When Al2InN3 (space group P-3m1) is calculated with PBE, the mass per unit volume is 5.867 g cm⁻³, the avg. NN distance rNN is 2.112 Å, the unit-cell edge length a is 3.027 Å, the c-axis length is 7.519 Å and the average distance from the Al site to its 6 nearest neighbors is 2.086 Å.

When MoNbTaP₃ (space group R3) (under biaxial strain of +1.6% in the (101̄0) plane, other dimensions fixed) is calculated with PBEsol, the D(E) averaged from about 0.2 eV below to about 0.2 eV above EF is 0.447 states/eV per atom, the E_strain is 12.32 meV atom⁻¹ and the mean in-plane stress (negative in compression) is 8.200 GPa.

We ran LDA on MgZn (space group P-6m2) (+0.75% biaxial strain in the (0001) plane) and found that its average volume per atom is 17.2 A^3/atom.

When HfO2 (space group P42/nmc) (+1.6% biaxial strain in the (001) plane, other dimensions held) is calculated with PBEsol, the avg. NN distance rNN is 2.071 Å, the d_min(Hf–first shell) is 2.071 Å and the longest Hf–X distance (X = first-shell neighbor) is 2.071 Å.

We ran PBE on NiMn (space group P4/mmm) (+0.75% uniaxial strain along [001]) and found that its highest spin moment of any atom is 2.782 Bohr magnetons.

We ran CHGNet 0.3.0 (machine-learned potential) on ordered Si₀.₅Ge₀.₅ (space group P2₁/m) ((001) biaxial strain, ε = +1.2%) and found that its average volume per atom is 22.2 A^3/atom.

We ran PBEsol on SnMgNa₂ (space group P6₃/mmc) ((0001) biaxial strain, ε = +1.5%) and found that its calculated band gap is 0.00 eV.

When GaAl2BP4 (space group Cm) is calculated with PBE, the calculated band gap is 0.38 eV.

When CoPdOSe (space group R3m) is calculated with PBE, the ΔEf is -0.31 eV per atom.

In experiments on KTaO3 (Pm-3m), the volume is 12.69 Å³/atom (298 K, diffraction). When cubic perovskite KTO is calculated with PET-OMat-S (machine-learned potential), the average volume per atom is 13.1 A^3/atom.

We ran optB88-vdW on AgBiCl4 (space group C2/m) (remark: doubtful: it includes the strain energy of another functional's geometry) and found that its ΔEf is -0.97 eV per atom.

When a nanosheet of cadmium(II) iodide is calculated with LDA, the calculated Eg (direct) is 2.508 eV.

We ran r²SCAN on SnScGeSbSe₅ (space group P3m1) ((0001) biaxial strain, ε = +2%) (remark: doubtful: it includes the strain energy of another functional's geometry) and found that its E_strain is 14.30 meV atom⁻¹.

When rubidium hexafluoroarsenate (space group R3̄) is calculated with PBE, the GH is 5.63 GPa, the Young's modulus E in the Hill approximation is 14.10 GPa, the single-crystal elastic constant C11 is 18.28 GPa, the single-crystal elastic constant C12 is 4.57 GPa and the single-crystal elastic constant C13 is 3.89 GPa.

When HfSiC2 (space group P63mc) is calculated with LDA (remark: doubtful), the average ε∞ is 12.64 and the isotropically averaged refractive index n(λ → ∞) is 3.555.

Experiment gives CoGa (Pm-3m) a formation enthalpy of -71 kJ/mol (B2). When B2 CoGa (space group Pm-3m) is calculated with PBEsol, the ΔEf is -0.34 eV per atom.

We ran LDA on KCsO (space group F4̄3m) ((111) biaxial strain, ε = +0.8%) and found that its average volume per atom is 23.9 A^3/atom.

We ran PBEsol on MgCo (space group P6̄m2) and found that its net magnetic moment μ is 0.64 Bohr magnetons per atom.

When Ge3S2Te (space group I4/mmm) is calculated with LDA, the frequency of the lowest Γ-point optical mode (negative values denote imaginary frequencies) is -119.0 cm-1.

We ran MACE-MPA-0 (machine-learned potential) on Ge2SnSiO8 (space group Immm) (-2.4% biaxial strain in the (010) plane) and found that its average volume per atom is 9.6 A^3/atom.

We ran PBEsol on MnNb₃Se₆ (space group P6₃22) and found that its average volume per atom is 19.6 A^3/atom.

When ZnCdMgO₃ (space group P3m1) is calculated with PBEsol, the calculated Eg (direct) is 0.519 eV.

When PdCo (space group R3̄m) ((101̄0) biaxial strain, ε = -1.5%) is calculated with PBEsol, the unit-cell edge length a is 2.664 Å, the c-axis length is 12.49 Å, the mass per unit volume is 10.89 g cm⁻³, the avg. NN distance rNN is 2.581 Å, the d_min(Co–first shell) is 2.581 Å and the longest Co–X distance (X = first-shell neighbor) is 2.664 Å.

We ran HSE06@PBE on a sheet of YLuCl6 (+0.75% biaxial strain in its plane) and found that its calculated band gap is 6.87 eV.